Simulation summary

optB86b-vdW predicts that YScIn2N4 (Pmm2, No. 25) (+0.8% [100] uniaxial strain) has a calculated band gap of 1.33 eV.
HSEsol predicts that Li2CoSnS4 (Fmm2) has a calculated band gap of 2.39 eV. Measurements on Li2CoSnS4 (monoclinic, Pc) find a band gap of 2.42 eV.
GW (G₀W₀@PBE) gives anatase TiO2 (+3% biaxial strain in (001), no Poisson relaxation) a calculated band gap of 3.35 eV. Measurements on unstrained TiO2 (anatase, I41/amd) find a band gap of 3.2 eV (bulk value).
HSE06@PBE gives GaAlO3 (Cm, No. 8) a calculated band gap of 4.96 eV. Experiment gives GaAlO3 (alloy, R-3c) a band gap of 6.45 eV (film, XPS energy-loss onset).
PBE gives PdNiGe2 (P21/c, No. 14) ((001) plane strained biaxially by -1.5%) a calculated band gap of 0.00 eV.
PBEsol predicts that RuCo3Si4 (R3, No. 146) (under uniaxial strain of -4.5% in the [1-100] direction, other dimensions fixed) has a calculated band gap of 0.00 eV.
TPSS gives MnPd (P-6m2, No. 187) (remark: not the ground state) a calculated band gap of 0.00 eV. As measured, MnPd (P4/mmm) has a band gap of 0 eV (metallic, no gap).
PBEsol gives monoclinic CoSb2 (P21/c) (+2.4% uniaxial strain along [100]) a calculated band gap of 0.00 eV. In experiments on unstrained CoSb2 (P21/c), the band gap is 0.17 eV (thermal gap).
WC gives wurtzite SiC a calculated band gap of 2.16 eV. As measured, it has a band gap of 3.33 eV (2H, indirect, exciton gap).
r2SCAN gives ZrMo5N6 (C2/m, No. 12) ((001) plane strained biaxially by +1.6%) a calculated band gap of 0.00 eV.
HSEsol predicts that Ge2Sb2Se5 (Cm, No. 8) ((010) plane strained biaxially by +0.8%) has a calculated band gap of 0.24 eV.
LDA predicts that ZrSe2 (P21/c) has a calculated band gap of 0.27 eV. Measurements on ZrSe2 (1T, P-3m1) find a band gap of 1.1 eV.
r2SCAN+rVV10 gives a sheet of PtZrS4 (on the lattice of HfZrS4) a calculated band gap of 1.64 eV.
HSE06@PBE predicts that CuAu-ordered Ga2PAs (+1.6% biaxial strain in (001), no Poisson relaxation) has a calculated band gap of 1.27 eV. As measured, unstrained Ga2PAs (alloy, F-43m) has a band gap of 2.0 eV (300 K).
vdW-DF-cx predicts that InGaS2 (P-6m2, No. 187) (-1.5% [1-100] uniaxial strain) has a calculated band gap of 1.12 eV.
PBEsol predicts that CoAgAl (P3m1, No. 156) has a calculated band gap of 0.00 eV.